Computed values

Crystal; Space group; System; Theory; Remark; Result; measured
Ge4SSe3; -; Sb_{Ge} defect (site 1 of 3) in a sheet, on 1 of 16 sublattice sites; HSE; doubtful: the k-mesh, or the interpolation on it, may be too coarse; "calculated width of the largest electronic gap close to EF 0.668 eV; M_tot per cell 1 μB; maximum atom-resolved spin moment 0.347 μB"; -
CdZn5S4Te2; P3m1; -; HSE; -; "calculated width of the largest electronic gap close to EF 1.136 eV; calculated energy gap between occupied and unoccupied states 1.136 eV"; -
Y3Sc2InN6; P2/m; neutral In-on-Sc antisite, 24-atom cell; sX-LDA; -; "calculated width of the largest electronic gap close to EF 1.542 eV; calculated energy gap between occupied and unoccupied states 1.542 eV"; -
LiMnSb; P4/nmm; -; optB88-vdW; -; "calculated width of the largest electronic gap close to EF 0.396 eV; calculated energy gap between occupied and unoccupied states 0.396 eV"; -
Ba3Y4O9; R3; Au_{Y} defect (site 4 of 4), with 6.25% gold; RS-DDH; doubtful; calculated width of the largest electronic gap close to EF 3.172 eV; undoped Ba3Y4O9 (R3): band gap 5.59 eV (powder, diffuse reflectance)
Cd4ZnTe5; I-4; neutral Te vacancy (next to 4 Cd), 30-atom cell; DD-PBE0+SOC; -; "calculated width of the largest electronic gap close to EF 1.583 eV; calculated energy gap between occupied and unoccupied states 1.583 eV"; Cd0.8Zn0.2Te (alloy, F-43m): optical gap 1.57 eV (300 K, transmission cut-on energy, optical transmission)
In2Ga2S3Te; Pm; -; r²SCAN; -; "calculated width of the largest electronic gap close to EF 1.304 eV; calculated energy gap between occupied and unoccupied states 1.304 eV"; -
K3CoN6O12; Fm-3; neutral K vacancy (site 2 of 2), 44-atom cell; HSE; doubtful: the run may have ended in a false, metastable or unconverged electronic or spin state; "calculated width of the largest electronic gap close to EF 4.011 eV; calculated energy gap between occupied and unoccupied states 0.000 eV; maximum atom-resolved spin moment 0.086 μB"; -
CdZn5S5Te; P3m1; -; HSE; -; "calculated width of the largest electronic gap close to EF 1.040 eV; calculated energy gap between occupied and unoccupied states 1.040 eV"; -
3R-copper indium oxide; -; -; DD-r2SCANH; -; "calculated width of the largest electronic gap close to EF 2.339 eV; calculated energy gap between occupied and unoccupied states 2.339 eV"; -
Al2V2O7; C2/c; neutral V vacancy, 44-atom cell; GGA-PBEsol; -; "calculated width of the largest electronic gap close to EF 1.376 eV; calculated energy gap between occupied and unoccupied states 0.000 eV"; -
La3CuSiS7; P63; -; r2SCAN+D3(BJ)-ATM; -; "calculated width of the largest electronic gap close to EF 2.016 eV; calculated energy gap between occupied and unoccupied states 2.016 eV"; -
Cs2Se2O5; P1; neutral v_{Cs} defect (7-fold site), periodic cell with 27 atoms; AM05; -; "calculated width of the largest electronic gap close to EF 3.542 eV; calculated energy gap between occupied and unoccupied states 0.021 eV"; -
Sn2GeSi3N8; C2/m; In substituting for Si (6-fold site), 1 in 6; HSE; -; "calculated width of the largest electronic gap close to EF 2.067 eV; calculated energy gap between occupied and unoccupied states 0.000 eV"; -
Ag2CdZn3Ga2S8; P1; Ti substituting for Ga (site 2 of 2), 1 in 4; HSE; -; "calculated width of the largest electronic gap close to EF 1.992 eV; calculated energy gap between occupied and unoccupied states 1.992 eV; M_tot per cell 1 μB; maximum atom-resolved spin moment 0.831 μB"; -
2H-ScCuO2; P63/mmc; substitutional vanadium on the Cu site, with 5.56% vanadium; HSEsol; doubtful; calculated width of the largest electronic gap close to EF 1.545 eV; undoped ScCuO2 (phase not stated): band gap 3.5 eV